Calculated properties

BCa₂FO₃ in R-3c was studied in PBEsol, where its V/N equals 21.8 Å3/atom.
BaPtBiO6 in P-31c was studied in SevenNet-l3i5 (machine-learned potential), where its V/N equals 17.1 Å3/atom.
Ca₃NP₂Y in Immm was studied in MACE-MPA-0 (machine-learned potential), where its V/N equals 22.4 Å3/atom.
Within PBEsol, Cu₂Pt₃Rh₂ in R3m is found to have a V/N of 13.7 Å3/atom.
Within TM, hexagonal LiO in P6₃/mmc (initial space group P63/mmc) is found to have a V/N of 7.9 Å3/atom. Experiment gives it a volume of 8.47 Å³/atom (diffraction).
Within PBEsol, YCrO3 in Pnma (-0.8% uniaxial strain along [100]) (remark: not the ground state) is found to have a V/N of 10.7 Å3/atom.
GeMnRhTi in F-43m was studied in PBEsol, where its V/N equals 12.9 Å3/atom.
KTlC2O6 in R-3 was studied in PBEsol, where its V/N equals 13.9 Å3/atom.
Within PBEsol, Ca2PdAu3In2 in P3m1 is found to have a V/N of 21.1 Å3/atom.
tetragonal P₂Zn₃ (-2% isotropic strain within the (001) plane) was studied in r2SCAN, where its V/N equals 17.9 Å3/atom. In experiments on unstrained P2Zn3 (P42/nmc), the volume is 18.59 Å³/atom (diffraction).
N₃NiSr₃ in Cmcm was studied in r2SCAN, where its V/N equals 17.7 Å3/atom.
Within optPBE-vdW, Nb₂W₇ in P-3m1 is found to have a V/N of 16.6 Å3/atom.